Simulation summary

crystal  symmetry  system  functional  remark  net spin moment [Bohr magnetons per atom]  observed
CrHfCN  P4/mmm  -  DFT (PBE)  -  0.57  -
CrTaN2  P3m1  -  SCAN  -  0.37  -
NiPtMn  P3m1  -  DFT (PBE)  not the ground state  1.42  -
AlFeF5  Immm  -  PBE+U  -  0.57  -
hexagonal SnFe3  -  -  DFT (PBE)  -  1.73  net moment = 1.7 μB/atom (at 2 K, by SQUID magnetometry, on a single crystal)
ordered ReSe1.5Te0.5  P3m1  at the lattice parameters of W2Se3Te  DFT (PBE)  -  0.07  -
ordered CeTe0.5S0.5  P4/mmm  biaxial ε_∥ = +1%, (100) plane  RPBE+D3  -  0.42  -
SnMoO4  Cmmm  -  DFT (PBEsol)  -  0.00  -
Ni2SiO4 spinel  -  biaxial ε_∥ = -1.2%, (111) plane  DFT (PBEsol)  -  0.57  -
MnTe  R-3m  -  DFT (PBEsol)  -  0.00  -
GdSr2As2P4  P2_1/c  -  PBE+U  -  0.84  -
Ni3CdO4  C2/m  sheared by +0.75% between the [100] and [001] axes  DFT (PBE)  -  0.00  -